Computed values

Measurements on unstrained CdSe (P63mc) find a volume of 28.05 Å³/atom (diffraction).
Task: estimate the PET-OMat-S (machine-learned potential) result for cubic cadmium(II) selenide (space group F-43m) (uniaxial strain ∥ [111]: -0.8%).
Answer: mean atomic volume 29.8 A^3/atom

Task: estimate the r2SCAN+rVV10 result for Mo2 S3 Te3 Zr1 (space group P3m1).
Answer: mean atomic volume 23.1 A^3/atom

Q: What does PET-OMat-S (machine-learned potential) give for K2 Na1 Sb1 (space group F-43m)?
A: The mean atomic volume is 34.4 A^3/atom.

Q: What does CAM-B3LYP give for In2GaP2Sb (space group P1)?
A: The mean atomic volume is 26.5 A^3/atom.

Task: estimate the vdW-DF3-opt1 result for Ca1 In6 Mg1 Sc4 (space group C2/m).
Answer: mean atomic volume 22.6 A^3/atom

Task: estimate the r2SCAN-L result for SrNiCuZn (space group R3m).
Answer: mean atomic volume 20.1 A^3/atom

Task: estimate the r2SCAN meta-GGA result for Hf2PbC (hafnium lead carbide) (space group P63/mmc).
Answer: mean atomic volume 17.9 A^3/atom

In experiments on unstrained WB (I41/amd), the volume is 10.27 Å³/atom (diffraction).
Task: estimate the r2SCAN+SOC result for β-tungsten monoboride (uniaxial strain ∥ [001]: +1%).
Answer: mean atomic volume 10.4 A^3/atom